In experiments on NiS (P63/mmc), the band gap is 0.15 eV (hexagonal NiAs-type, low-temperature phase, single crystal, optical reflectivity). HSE06 with 5% exact exchange predicts that alpha-NiS (share: 5) has a band gap by HSE06 with 5% exact exchange of 0.05 eV.